Calculated properties

Calculations on PrZn3P3 [P63/mmc] with HSE06 (remark: 4f levels left out) yield a calculated minimum direct band gap of 1.64 eV.

With HSE06, we obtain for cubic Cs4AuH3 [#229] a calculated minimum direct band gap of 2.15 eV.

Calculations on tetragonal Ca2ZnN2 [#139] with HSE06 yield a calculated minimum direct band gap of 1.97 eV. As measured, it has a smallest direct gap of 1.9 eV (crystalline Ca2ZnN2, powder).

Calculations on dolomite-type barium titanium borate with HSE06 yield a calculated minimum direct band gap of 4.24 eV.

Calculations on Y2WO6 [Ccce] with HSE06 yield a calculated minimum direct band gap of 4.40 eV.

Calculations on half-Heusler ZrPdPb [F-43m] with r2SCAN+rVV10 yield a calculated minimum direct band gap of 1.22 eV.

With HSE06, we obtain for L-antimony(III) oxyfluoride a calculated minimum direct band gap of 4.59 eV.

Calculations on ZrSnS4 [P-3m1] with HSE06 yield a calculated minimum direct band gap of 2.43 eV.

Calculations on tetragonal Lu2NI2F [#115] with HSE06 yield a calculated minimum direct band gap of 3.73 eV.

With r²SCAN, we obtain for CeOSe [P4/nmm] a calculated minimum direct band gap of 0.15 eV.

Calculations on monoclinic HfSn(PO4)2 [#15] with r²SCAN yield a calculated minimum direct band gap of 4.81 eV.

With HSE06, we obtain for triclinic PbInF7 [#2] a calculated minimum direct band gap of 3.92 eV.

With HSE06, we obtain for hexagonal SrAgAs [#194] a calculated minimum direct band gap of 0.43 eV.

Calculations on orthorhombic Tl2Cu2SiSe4 [#72] with HSE06 yield a calculated minimum direct band gap of 1.64 eV.

With r2SCAN+rVV10, we obtain for AcTaO4 [Cmc21] a calculated minimum direct band gap of 3.75 eV.

Calculations on CsH [Pm-3m] with HSE06 yield a calculated minimum direct band gap of 3.65 eV. In the lab, CsH (Fm-3m) shows a band gap of 4.4 eV (at zero pressure).

With HSE06, we obtain for orthorhombic Ba2Ca(O2)3 [#71] a calculated minimum direct band gap of 3.93 eV.

With HSE06, we obtain for rhombohedral UTeO6 [#148] a calculated minimum direct band gap of 3.39 eV.

With HSE06, we obtain for monoclinic YGeBr2Cl3 [#11] a calculated minimum direct band gap of 4.55 eV.

With HSE06, we obtain for Cs2TeS3 [Pnma] a calculated minimum direct band gap of 3.34 eV.

Calculations on WTe2 [P63/mmc] with HSE06+D3 yield a calculated minimum direct band gap of 1.35 eV, a density of 10.57 g/cm³ and an E_compound − E_competing phases of -120 meV/atom. Experiment gives WTe2 (Pmn21) a density of 9.4 g/cm³.

Calculations on triclinic SrAl2GeO6 [#2] with r²SCAN yield a calculated minimum direct band gap of 4.70 eV.

With HSE06, we obtain for cubic rubidium hexaiodotellurate a calculated minimum direct band gap of 2.09 eV.

Calculations on rhombohedral KH3F4 [#167] with HSE06 yield a calculated minimum direct band gap of 10.13 eV.